* NaBaP (F-43m): PET-OMAD-S (machine-learned potential) volume 31.9 Å3/atom [expt.: NaBaP (P-62m): volume 28.37 Å³/atom (diffraction)]
* Cs2PdF3Br (Amm2), -0.75% biaxial strain in the (001) plane: hybrid DFT (HSE06) volume 27.2 Å3/atom
* monoclinic MnFe8Pt3 (P2/m): hybrid DFT (HSE06) (remark: not the ground state; doubtful) volume 13.9 Å3/atom
* orthorhombic ReCr5 (Cmmm): DFT (PBEsol) volume 11.8 Å3/atom
* hexagonal SrCu (P6_3/mmc): MS-B86bl volume 32.0 Å3/atom
* Sr2TiO3F2 (P4/nmm): DFT (r2SCAN) volume 14.1 Å3/atom
* tetragonal CrCo7 (P4/mmm): PET-OMat-S (machine-learned potential) volume 10.8 Å3/atom
* monoclinic ordered Hf2.5Zr0.5N (C2): DFT (r2SCAN) volume 17.4 Å3/atom